Calculated properties

Compound & Symmetry & Case & experiment & Method & Calculated band-gap energy [eV] \\
\hline
FeIr2 & P-3m1 & spins parallel & - & DFT-LDA & 0.0 \\
α-WC & - & uniaxially strained by +3% along [11-20] & unstrained WC (P-6m2): band gap = 0 eV (a metal, no gap) & HSE12s & 0.0 \\
Ga3Al4As4Sb3 & R3m & - & - & HSE06 hybrid DFT & 1.2 \\
PtAu2AgIn2 & R3m, no. 160 & - & - & MN15-L & 0.0 \\
Y8C2BiAs3 & Amm2, no. 38 & cell parameters taken from Y8C2BiSb3 & - & r2SCAN meta-GGA & 0.0 \\
CaPbSn2O6 & Pmm2, no. 25 & - & - & HSE06@PBE & 3.1 \\
CsMnCoCl6 & P312, no. 149 & - & - & DFT (PBEsol) & 0.5 \\
β-AgBiSe2 & - & at 1.5 gigapascals & AgBiSe2 (P-3m1) at ambient pressure: band gap = 0.6 eV (at an unstated temperature) & HSE06 hybrid DFT & 0.8 \\